Q: What does DFT-LDA give for KGeAsCl<sub>2</sub> [P-6m2] (at a pressure of 3 GPa)?
A: The V/N is 25.0 A^3/atom.

Task: estimate the DFT (PBE) result for PtTi<sub>3</sub>Si<sub>4</sub> [P2<sub>1</sub>/m] (ε_[100] = -1.2%, uniaxial).
Answer: V/N 14.9 A^3/atom

Q: What does DFT-LDA give for AuCuSn2 [P3m1] (-1% uniaxial strain along [0001])?
A: The V/N is 19.8 A^3/atom.

Q: What does MACE-MPA-0 (machine-learned potential) give for Zr<sub>2</sub>HfPb<sub>3</sub>O<sub>9</sub> [P3m1]?
A: The V/N is 15.1 A^3/atom.

Q: What does r2SCAN meta-GGA give for delta-tungsten mononitride [P-6m2]?
A: The V/N is 10.2 A^3/atom.
Experiment gives WN (P-6m2) a volume of 10.23 Å³/atom (diffraction).

Q: What does DFT (PBEsol) give for WF3 [R-3c]?
A: The V/N is 15.8 A^3/atom.

Task: estimate the PBE+D3(BJ) result for NbReS2Se2 [R3m] (+3% biaxial strain in the (0001) plane).
Answer: V/N 19.6 A^3/atom

Task: estimate the PET-OMat-S (machine-learned potential) result for CrNaF<sub>3</sub> [Cmcm].
Answer: V/N 12.8 A^3/atom

Task: estimate the rev-vdW-DF2 result for Mg2ZnO3 [P4/mmm].
Answer: V/N 15.5 A^3/atom

Task: estimate the MACE-MPA-0 (machine-learned potential) result for V<sub>2</sub>STe<sub>2</sub> [P3m1] (under biaxial strain of -1.2% in the (0001) plane).
Answer: V/N 23.6 A^3/atom

Task: estimate the DFT (PBEsol) result for Zn<sub>2</sub>MgO<sub>3</sub> [P3m1] (ordered P3m1 structure with 33% unlike-atom pairs).
Answer: V/N 11.9 A^3/atom

Task: estimate the PET-OMat-S (machine-learned potential) result for Sn<sub>4</sub>InPdY<sub>2</sub> [P4/mmm] (ε_[110] = -1.5%, uniaxial).
Answer: V/N 24.0 A^3/atom

Task: estimate the DFT (PBE) result for ordered HgSe<sub>0.5</sub>Te<sub>0.5</sub> [R-3m].
Answer: V/N 26.4 A^3/atom

Q: What does GFN1-xTB (tight binding) give for Pb2SeTe [Pm]?
A: The V/N is 28.3 A^3/atom.

Task: estimate the GFN1-xTB (tight binding) result for Co<sub>3</sub>PtSi<sub>4</sub> [Pm].
Answer: V/N 13.3 A^3/atom

Q: What does DFT (PBEsol) give for Ba2TiSnO6 [Fm-3m]?
A: The V/N is 13.4 A^3/atom.

Q: What does r2SCAN meta-GGA give for Sc2TaVO8 [I-4]?
A: The V/N is 10.7 A^3/atom.

Q: What does PET-OMat-S (machine-learned potential) give for CoP [P-6m2]?
A: The V/N is 12.1 A^3/atom.
Experiment gives CoP (Pnma) a volume of 11.66 Å³/atom (diffraction).

Task: estimate the SevenNet-0 (machine-learned potential) result for ordered Zr<sub>0.75</sub>Ti<sub>0.25</sub>O<sub>2</sub> [Amm2] (at a pressure of 8 GPa).
Answer: V/N 10.8 A^3/atom

Task: estimate the DFT (PBEsol) result for AuNaSe [P4/nmm].
Answer: V/N 22.8 A^3/atom

Task: estimate the DFT-LDA result for yellow thallous iodide.
Answer: V/N 35.6 A^3/atom
In experiments on TlI (Cmcm), the volume is 38.86 Å³/atom (diffraction).

Task: estimate the PET-OMat-S (machine-learned potential) result for ordered Cs<sub>0.5</sub>Li<sub>0.5</sub>AuCl<sub>3</sub> [I-4m2] (at a pressure of 1.5 GPa).
Answer: V/N 28.2 A^3/atom

Q: What does MACE-MPA-0 (machine-learned potential) give for Al<sub>4</sub>Cu<sub>3</sub>Ni<sub>5</sub> [P3m1] (at a pressure of 5 GPa)?
A: The V/N is 11.6 A^3/atom.

Q: What does DFT (PBE) give for fluorite-type nickel disilicide (at a pressure of 1.5 GPa)?
A: The V/N is 13.3 A^3/atom.
In experiments on NiSi2 (Fm-3m) at ambient pressure, the volume is 13.17 Å³/atom (diffraction).